Calculated properties

Compound & Symmetry & System & Theory & Result & experiment \\
\hline
Ag3Al5S9 & Cc, monoclinic & - & r2SCAN+rVV10 & density 3.44 g cm⁻³; energy relative to the most stable decomposition products 61 meV atom⁻¹; E_coh per atom 4.23 eV/atom & - \\
AgCu4Pt3O8 & P2/m, monoclinic & - & DFT-r2SCAN & density 9.29 g cm⁻³; energy relative to the most stable decomposition products 27 meV atom⁻¹; E_coh per atom 4.26 eV/atom; electronic density of states at the Fermi level N(EF) 0.07 per eV per atom & - \\
NaLaSi2Te2O12 & P312, trigonal & - & r2SCAN+rVV10 & formation enthalpy -2.25 eV/atom & - \\
YBiSe3 & R3m, rhombohedral & - & r2SCAN+rVV10 & volume per atom 28.6 A^3/atom & - \\
SbO(AsO4) & P21/c, monoclinic & - & r2SCAN+rVV10 & volume per atom 12.9 A^3/atom & SbO(AsO4) (P212121): volume = 14.04 Å³/atom (diffraction) \\
RbMgAs & P4/nmm, tetragonal & - & r2SCAN+rVV10 & density 3.63 g cm⁻³; energy relative to the most stable decomposition products -118 meV atom⁻¹; E_coh per atom 2.74 eV/atom & - \\
BaSnO2 & C2/c, monoclinic & - & DFT-r2SCAN & magnetic moment 0.00 μ_B/atom & - \\
PbSbTeSeI & R-3m, rhombohedral & - & r2SCAN+rVV10 & volume per atom 33.5 A^3/atom & - \\
LiRu16Zn2Al & C2/m, monoclinic & - & DFT-r2SCAN & elastic shear modulus 147 GPa; modulus of elasticity 367 GPa & - \\
Ta3Co4Zn & R-3m, rhombohedral & elements: metals & DFT-r2SCAN & minimum swap energy ΔE_swap over pairs of unlike atoms 0.51 eV & - \\
LiGdCu8Sb6F48 & R-3, rhombohedral & - & DFT-r2SCAN & volume per atom 13.6 A^3/atom & - \\
MgZnAl4As4Te2 & Pmc21, orthorhombic & - & DFT-r2SCAN & theoretical direct gap Eg^dir 2.07 eV & - \\